First-principles data

| Formula | Symmetry | System | Method | Remark | Result | measured |
|---|---|---|---|---|---|---|
| C₄H₈N₂O₄ | No. 12 | +2.4% shear strain between [100] and [010] | HSE06+D3 | doubtful | hole mass (harmonic mean over directions) 5.925 m_e | - |
| B2 AgCd | - | +0.75% biaxial strain in the (001) plane | DFT (PBEsol) | - | volume 18.3 Å³/atom | unstrained AgCd (Pm-3m): volume = 18.46 Å³/atom (diffraction) |
| SrCoPdO₆ | No. 162 | +2% uniaxial strain along [0001] | PET-OMat-S (machine-learned potential) | - | volume 13.5 Å³/atom | - |
| monoclinic Ga₂S₃ | - | +1.12% shear strain between [001] and [010] | GLLB-SC | - | mean electron effective mass 0.30 m_e | - |
| ScCuSe₂ | No. 166 | - | DFT (r2SCAN) | - | mean electron effective mass 0.75 m_e | - |
| Ba₄Bi₂S | No. 139 | - | hybrid DFT (HSE06) | - | lattice constant a 5.826 Å; lattice constant c 18.43 Å; density 5.305 g/cm³; mean distance to the nearest neighbour 3.181 Å; shortest distance from Bi to its first shell of neighbours 3.492 Å; longest distance from Bi to its first shell of neighbours 4.201 Å | - |
| YbFeIn5 | P4/mmm | - | DFT (PBEsol) | not the ground state; 4f moments left out | net magnetic moment 0.21 μB/atom | - |
| C₂H₆Cl₅SeTa | No. 36 | -2% biaxial strain in the (001) plane | HSE06+D3 | doubtful | mean electron effective mass 4.78 m_e | - |
| L10 TiAl | - | -1% uniaxial strain along [001] | DFT (r2SCAN) | - | mean transverse strain 0.294 % | - |
| AlN | No. 225 | +1.5% uniaxial strain along [001] | TASK | - | mean electron effective mass 0.33 m_e | - |
| Cs₂NiBrCl₅ | No. 107 | -1.2% biaxial strain in the (001) plane | DFT (PBEsol) | - | volume 28.6 Å³/atom | - |
| V5MoFe4 | P4/mmm | - | DFT (r2SCAN) | doubtful | lowest optical phonon at the zone centre (negative if imaginary) 71.86 cm⁻¹ | - |
| Na₄K₂I₅Cl | No. 12 | - | SevenNet-l3i5 (machine-learned potential) | - | bulk modulus 13 GPa | - |
| NbMo₂Mn₆Si₃ | No. 12 | - | DFT (PBEsol) | - | lowest optical phonon at the zone centre (negative if imaginary) 145.8 cm⁻¹ | - |
| MnFe₁₄Al | No. 65 | +1.5% uniaxial strain along [001] | optPBE-vdW | - | net magnetic moment 1.86 μB/atom | - |
| 1T-PdSe₂ | - | - | PET-OMAD-S (machine-learned potential) | doubtful: it includes the strain energy of another functional's geometry | formation energy -0.32 eV/atom | - |